Simulation summary

33R-carborundum by PBE → theoretical Eg^dir 3.109 eV [experimental value: SiC (3C, F-43m): smallest direct gap = 6.0 eV (298 K)]
In3GaP4 in No. 25, +3% (001) biaxial strain by GW (G0W0@PBE) → theoretical Eg^dir 1.040 eV [experimental value: In0.75Ga0.25P (P63mc): band gap = 1.6 eV (nanostructure, 10 K, photoluminescence assigned to band-to-band emission)]
wurtzite gallium(III) nitride in No. 186, at 6 GPa by GW (G0W0@PBE) → theoretical Eg^dir 3.110 eV [experimental value: GaN (wurtzite, P63mc) at ambient pressure: band gap = 3.42 eV]
In2PAs in No. 156 by r2SCAN+D3(BJ) → theoretical Eg^dir 0.277 eV
HfZrSnSe6, freestanding sheet by HSEsol → theoretical Eg^dir 1.216 eV
ScInBN3 in No. 156 by PBE0 → theoretical Eg^dir 3.313 eV
Rb5CuSe3 in No. 189, +1% (11-20) biaxial strain by r²SCAN → theoretical Eg^dir 0.681 eV
SnGeSi2O8 in No. 119 by PBE → theoretical Eg^dir 1.632 eV
SnBi4Te7 in No. 164, +3.6% (0001) biaxial strain by HSE06@PBE (remark: doubtful: the step to a band edge, which was taken from another method's bands, may not hold here) → theoretical Eg^dir 0.329 eV
cubic yttrium(III) oxide in No. 206 by HSE06@PBE → theoretical Eg^dir 5.826 eV [experimental value: band gap = 5.6 eV (approximate)]
2H-tungsten(IV) selenide, +2.4% (0001) biaxial strain by LDA → theoretical Eg^dir 1.274 eV [experimental value: unstrained WSe2 (2H, P63/mmc): smallest direct gap = 1.78 eV (single crystal, 117 K, A exciton series limit, n = 2 to 5, thickness above 200 nm, exciton absorption series)]
Li2TiMoO6 in No. 146, same cell size and shape as Li2ZrMoO6 by r²SCAN → theoretical Eg^dir 3.444 eV
ScInN2 in No. 166, +2% (0001) biaxial strain, out-of-plane dimension fixed by PBEsol → theoretical Eg^dir 2.143 eV
CdSc2O4 in No. 227 by RPBE → theoretical Eg^dir 2.797 eV
BaS2 (barium disulfide) in No. 15, +6.75% [100]/[010] shear strain by HSE06 → theoretical Eg^dir 2.551 eV
InGaAlAs3 in P63mc by PBEsol (remark: doubtful: the gap is so narrow that the bands may be crossed or inverted) → theoretical Eg^dir 0.117 eV